DFT results

When InGaP2 (space group #156) (+4.5% isotropic strain within the (0001) plane) is calculated with GW (G0W0 from PBE), the calculated smallest valence-to-conduction band gap at the same k-point is 0.629 eV. Measurements on unstrained InGaP2 (alloy, F-43m) find a band gap of 1.9 eV (295 K).
We ran GW (G0W0 from PBE) on MgGeN2 (space group #156) (+3% [0001] uniaxial strain) and found that its calculated smallest valence-to-conduction band gap at the same k-point is 1.274 eV. Experiment gives MgGeN2 (Pna21) a band gap of 4.28 eV (film, optical transmittance).
When β-Ge3N4 (space group P63/m) (+1.5% biaxial strain in the (0001) plane) is calculated with PBE+D3(BJ), the calculated smallest valence-to-conduction band gap at the same k-point is 1.819 eV.
When SnGeTe2 (space group #166) is calculated with HSE03, the calculated smallest valence-to-conduction band gap at the same k-point is 0.431 eV.
We ran HSE06@PBE on CaGaAlTe4 (space group #23) (remark: doubtful) and found that its calculated smallest valence-to-conduction band gap at the same k-point is 1.411 eV.
When Mg2Zn2STe3 (space group Pmm2) is calculated with HSE06@PBE, the calculated smallest valence-to-conduction band gap at the same k-point is 2.011 eV.
We ran PBE+D3(BJ) on InGa3Se4 (space group P3m1) (-0.5% biaxial strain in the (0001) plane) and found that its calculated smallest valence-to-conduction band gap at the same k-point is 0.647 eV.
When Si2N2O (space group #36) (-3% equibiaxial strain in (001), other strain components zero) is calculated with mBJ, the calculated smallest valence-to-conduction band gap at the same k-point is 7.187 eV.
When GaB3N2P2 (space group #11) is calculated with r2SCAN+rVV10 (remark: doubtful: the gap is so narrow that the bands may be crossed or inverted), the calculated smallest valence-to-conduction band gap at the same k-point is 0.129 eV.
When AlB5N3As3 (space group #5) is calculated with HSE06@PBE, the calculated smallest valence-to-conduction band gap at the same k-point is 2.261 eV.
When WCrS2Se2 (space group #156) is calculated with PBE (remark: doubtful: the gap is so narrow that the bands may be crossed or inverted), the calculated smallest valence-to-conduction band gap at the same k-point is 0.575 eV.
We ran HSE06@PBE on InGa2AlO6 (space group #8) (at 12 GPa) and found that its calculated smallest valence-to-conduction band gap at the same k-point is 4.222 eV.
We ran HSE06@PBE on GaAl2P3 (space group #156) (-0.5% isotropic strain within the (11-20) plane) and found that its calculated smallest valence-to-conduction band gap at the same k-point is 2.947 eV.
When YPbAsI2 (space group #187) is calculated with HSE06, the calculated smallest valence-to-conduction band gap at the same k-point is 1.318 eV.
When SiGe (space group P3m1) is calculated with LDA, the calculated smallest valence-to-conduction band gap at the same k-point is 0.799 eV.
When ZrPtSi (space group #216) is calculated with TASK, the calculated smallest valence-to-conduction band gap at the same k-point is 2.467 eV.
We ran PBE+D2 on Mo4S7Se (space group #8) and found that its calculated smallest valence-to-conduction band gap at the same k-point is 1.427 eV.
When Ba3Sn2As4 (space group #14) (+1.2% [001] uniaxial strain) is calculated with PBEsol, the calculated smallest valence-to-conduction band gap at the same k-point is 0.663 eV.
We ran vdW-DF-cx on Rh2O3(II)-type Ga2O3 and found that its calculated smallest valence-to-conduction band gap at the same k-point is 2.582 eV. Experimentally, Ga2O3 (β, C2/m) has a smallest direct gap of 4.9 eV (ARPES).
We ran revPBE on trigonal Te (space group P3221) (+1.6% uniaxial strain along [1-100], other dimensions held) and found that its calculated smallest valence-to-conduction band gap at the same k-point is 0.303 eV. Experiment gives unstrained Te (P3121) a band gap of 0.33 eV (298 K).
We ran LDA on t-ZrO2 (-4.5% isotropic strain within the (100) plane) and found that its calculated smallest valence-to-conduction band gap at the same k-point is 3.695 eV. Experiment gives ZrO2 (tetragonal, P42/nmc) a smallest direct gap of 5.87 eV (film, nanostructure, 5 nm layers in Al2O3 nanolaminate, Al2O3 absorption subtracted, optical transmission and reflection).
We ran RPBE+D3 on AlB3N4 (space group #25) and found that its calculated smallest valence-to-conduction band gap at the same k-point is 2.810 eV.
We ran PBEsol on Al3V3N8 (space group #146) and found that its calculated smallest valence-to-conduction band gap at the same k-point is 0.337 eV.
We ran PBE on HfSnSi2O8 (space group I-4m2) (+3% shear strain between [100] and [001]) and found that its calculated smallest valence-to-conduction band gap at the same k-point is 2.623 eV.
When In3GaSe4 (space group Cm) (+3.6% uniaxial strain along [010], other dimensions held) is calculated with PBE+D3(BJ) (remark: doubtful: the gap is so narrow that the bands may be crossed or inverted), the calculated smallest valence-to-conduction band gap at the same k-point is 0.053 eV.
We ran LDA on BeTeO4 (space group #82) (shear strain of +3.6% between the [100] and [001] directions) and found that its calculated smallest valence-to-conduction band gap at the same k-point is 3.095 eV.
We ran LDA on Pb4Sb2S5Te2 (space group R-3m) and found that its calculated smallest valence-to-conduction band gap at the same k-point is 0.160 eV.
When In3GaAs3P (space group Amm2) is calculated with r2SCAN+D3(BJ)-ATM, the calculated smallest valence-to-conduction band gap at the same k-point is 0.389 eV.
When rhombohedral perovskite LaGaO3 (under uniaxial strain of +1.5% in the [0001] direction, other dimensions fixed) is calculated with LDA, the calculated smallest valence-to-conduction band gap at the same k-point is 3.282 eV. Measurements on unstrained LaGaO3 (orthorhombic perovskite, Pnma) find a band gap of 4.4 eV.
We ran r²SCAN on GeHfO4 (space group P21/c) and found that its calculated smallest valence-to-conduction band gap at the same k-point is 3.326 eV.
When In4S5Se (space group #5) (at 4 GPa) is calculated with HSE06@PBE, the calculated smallest valence-to-conduction band gap at the same k-point is 1.306 eV.
When ZrSnS4 (space group #164) (with the lattice vectors of VSnS4) is calculated with LDA, the calculated smallest valence-to-conduction band gap at the same k-point is 0.950 eV.